First-principles data

orthorhombic perovskite strontium plumbate; B3LYP; formation energy: -1.82 eV/atom [expt.: formation enthalpy -1.968 eV/atom (powder, 298.15 K, isoperibol solution calorimetry in 6M HCl)]
Ag2PdO2 (space group Immm); r²SCAN0; formation energy: -0.34 eV/atom
Sr3Cr2O8 (space group R-3m); HSE06+D3; formation energy: -2.52 eV/atom
CsCeCdSe3 (space group Cmcm); optB88-vdW; formation energy: -1.41 eV/atom
quartz-type germanium dioxide; HSE06+D3; formation energy: -1.71 eV/atom [expt.: formation enthalpy -132.3 kcal/mol (hexagonal, α-quartz type, 298 K)]
KAsSe2 (space group Cc); optB86b-vdW; formation energy: -0.62 eV/atom
AuIn2 (space group Fm-3m); r²SCAN+D4; formation energy: -0.30 eV/atom [expt.: formation enthalpy -18 kcal/mol, or -0.26 eV/atom (298.15 K)]
melilite-type Sr2CdGe2OS6; optB86b-vdW; formation energy: -1.30 eV/atom
Fe2MnGa (space group Fm-3m); BEEF-vdW; formation energy: -0.04 eV/atom
Eu2W3O12 (space group C2/c); PBE+D3 (remark: D3 may have made this false); formation energy: -2.46 eV/atom
AgBiP2S6 (space group P-1); r²SCAN (remark: it relaxed far from the starting structure); formation energy: -0.34 eV/atom
K3CdB5O10 (space group P21/c); PBE0 (remark: it relaxed far from the starting structure); formation energy: -2.33 eV/atom
MoSi2-type Hf2Cu (space group I4/mmm); revPBE; formation energy: -0.16 eV/atom
zincblende indium arsenide; PET-OMat (a learned potential that was trained on PBE), at its own relaxed structure and not DFT's; formation energy: -0.23 eV/atom [expt.: formation enthalpy -58.6 kJ/mol (298 K)]
manganese phosphorus triselenide (MnPSe3) (space group R-3); PBE+D3 (remark: D3 may have made this false); formation energy: -0.29 eV/atom
cubic nickel oxide; rev-vdW-DF2; formation energy: -0.74 eV/atom [expt.: formation enthalpy -58.4 kcal/mol (NaCl type, 298 K)]